{"compound": "Al1 La1 Sr1", "space_group": "Pnma", "method": "DFT (r2SCAN)", "heat of formation [eV atom⁻¹]": -0.24}
{"compound": "P2S5 (diphosphorus pentasulfide)", "space_group": "C2", "method": "rVV10", "D_calc [g/cm^3]": 2.27, "formation energy with respect to competing phases [meV per atom]": 30, "observed": "P2S5 (P-1): density 2.09 g/cm³ (290 K, triclinic)"}
{"compound": "As1 Mg2 Pt1", "space_group": "P63/mmc", "method": "DFT (r2SCAN)", "calculated band-gap energy [eV]": 0.00}
{"compound": "Ru1 Sc1 Sn2", "space_group": "Cmce", "method": "DFT (r2SCAN)", "volume per atom [Å3/atom]": 20.3}
{"compound": "F5 Sb2", "space_group": "P21", "method": "r2SCAN+rVV10", "volume per atom [Å3/atom]": 16.5}
{"compound": "Ag3 Br6 Lu1", "space_group": "P321", "method": "r2SCAN+rVV10", "net spin moment [Bohr magnetons per atom]": 0.00}
{"compound": "Lu3 Mg1 N5 Zr1(40-3) slab", "space_group": "Cm", "method": "DFT (r2SCAN)", "surface formation energy [J/m²]": 1.27}
{"compound": "LaNbO3", "space_group": "P4/mbm", "method": "DFT (r2SCAN)", "D_calc [g/cm^3]": 7.00, "formation energy with respect to competing phases [meV per atom]": 223, "energy of cohesion [eV atom⁻¹]": 6.79, "DOS at the Fermi level [per eV per atom]": 0.42}
{"compound": "Fe3Ni13", "space_group": "P-6m2", "method": "DFT (r2SCAN)", "calculated band-gap energy [eV]": 0.00}
{"compound": "Ni4 Si1 Sr1", "space_group": "P4/nmm", "method": "DFT (r2SCAN)", "D_calc [g/cm^3]": 5.84, "formation energy with respect to competing phases [meV per atom]": 201, "energy of cohesion [eV atom⁻¹]": 4.32, "DOS at the Fermi level [per eV per atom]": 0.69}
{"compound": "Be1 Fe6 Ga1", "space_group": "I41/amd", "method": "DFT (PBEsol)", "D_calc [g/cm^3]": 8.01, "formation energy with respect to competing phases [meV per atom]": 60, "DOS at the Fermi level [per eV per atom]": 0.94}
{"compound": "SnIrO4", "space_group": "P21/c", "method": "r2SCAN+rVV10", "heat of formation [eV atom⁻¹]": -1.44}
{"compound": "Li1 Sm2 Te5 Y1", "space_group": "P2/c", "method": "DFT (r2SCAN)", "D_calc [g/cm^3]": 5.68, "formation energy with respect to competing phases [meV per atom]": 2}
{"compound": "CuGaO2", "space_group": "P-6m2", "system": "no spin", "method": "r2SCAN+U", "volume per atom [Å3/atom]": 10.4, "observed": "CuGaO2 (R-3m): volume 11.32 Å³/atom (diffraction)"}
{"compound": "Cu1 Mn1 O2", "space_group": "C2/c", "method": "r2SCAN+U", "net spin moment [Bohr magnetons per atom]": 0.00}
{"compound": "MgS", "space_group": "P-43m", "method": "DFT (r2SCAN)", "volume per atom [Å3/atom]": 25.8, "observed": "MgS (Fm-3m): volume 17.61 Å³/atom (diffraction)"}
{"compound": "Ga1 O4 V2", "space_group": "P2/c", "method": "r2SCAN+U", "heat of formation [eV atom⁻¹]": -2.36}
{"compound": "Ba1 Fe1 In1 O4", "space_group": "P21", "method": "r2SCAN+U", "heat of formation [eV atom⁻¹]": -2.20}
{"compound": "Au1 Ba1 Ga1 O4", "space_group": "P2/c", "method": "DFT (r2SCAN)", "heat of formation [eV atom⁻¹]": -1.65}
{"compound": "K1 Mn1 S2", "space_group": "I-42d", "method": "a learned potential, on a structure that the potential relaxed and DFT didn't", "volume of the MLFF-optimized structure without DFT optimization [Å3/atom]": 23.71, "ΔE_f with both energy and relaxation from an ML potential instead of DFT [eV atom⁻¹]": -1.019, "machine-learned force field energy above the hull of competing phases (MLFF-optimised geometry, not optimised by DFT) [meV per atom]": 125}
{"compound": "Mg1 Mn3 Ni4 Sb4", "space_group": "P-43m", "method": "DFT (r2SCAN)", "G [GPa]": 55, "modulus of elasticity [GPa]": 141}
{"compound": "Al1 Co3 Fe4", "space_group": "P4/mbm", "method": "DFT (r2SCAN)", "heat of formation [eV atom⁻¹]": -0.23}
{"compound": "Fe1 Mg2 Mo2 O8 Sc1", "space_group": "Pmma", "method": "r2SCAN+U", "calculated band-gap energy [eV]": 1.71}
{"compound": "Co3 Rh1 Si2", "space_group": "Pmn21", "method": "DFT (r2SCAN)", "heat of formation [eV atom⁻¹]": -0.44}
{"compound": "Ge1 S4 Te1", "space_group": "C2", "method": "r2SCAN+rVV10", "D_calc [g/cm^3]": 3.55, "formation energy with respect to competing phases [meV per atom]": 128, "energy of cohesion [eV atom⁻¹]": 3.22}
{"compound": "As1 Cd2 F1 Se4", "space_group": "P21/m", "method": "r2SCAN+rVV10", "volume per atom [Å3/atom]": 26.2}
{"compound": "Cu1 Si3", "space_group": "Cmmm", "method": "DFT (r2SCAN)", "heat of formation [eV atom⁻¹]": 0.01}
{"compound": "Zn2GeN2", "space_group": "C2/m", "method": "DFT (r2SCAN)", "D_calc [g/cm^3]": 6.29, "formation energy with respect to competing phases [meV per atom]": 70, "energy of cohesion [eV atom⁻¹]": 3.48, "DOS at the Fermi level [per eV per atom]": 0.04}
{"compound": "Cu1 Ga1 Ge1 P3", "space_group": "P2", "method": "r2SCAN+rVV10", "D_calc [g/cm^3]": 4.38, "formation energy with respect to competing phases [meV per atom]": 73, "energy of cohesion [eV atom⁻¹]": 3.84, "DOS at the Fermi level [per eV per atom]": 0.15}
{"compound": "B2 N1 Zr2", "space_group": "P-6m2", "method": "DFT (r2SCAN)", "bulk modulus K [GPa]": 250}
{"compound": "B2 Os9 Re9", "space_group": "P-6m2", "method": "DFT (r2SCAN)", "bulk modulus K [GPa]": 408}
{"compound": "Ba1 N1 S4 V3", "space_group": "P1", "method": "DFT (r2SCAN)", "maximum local moment m_max [μ_B]": 1.64, "magnetic polarization J [T]": 0.00, "magnitude of the spin polarisation P at the Fermi energy [%]": 0.00}